First-principles data

r²SCAN+rVV10 run on TlHgF6 (P-1) finished: net moment = 0.00 μB per atom
r²SCAN+U+rVV10 run on CuCoF6 (C2/m) finished: net moment = 0.00 μB per atom
r²SCAN+rVV10 run on CuMoTeO6 (P21212) finished: net moment = 0.11 μB per atom
r²SCAN+U run on FeB4O7 (P21/m) finished: net moment = 0.00 μB per atom
r²SCAN+rVV10 run on CGT (R-3) finished: net moment = 0.60 μB per atom [observed: net moment 0.6 μB/atom (roughly, at 2 K, by SQUID magnetometry, on a single crystal)]
r²SCAN+U run on Ca2CoTeO6 (P21/c) finished: net moment = 0.00 μB per atom
r2SCAN run on TiV15O24 (P1) finished: net moment = 0.06 μB per atom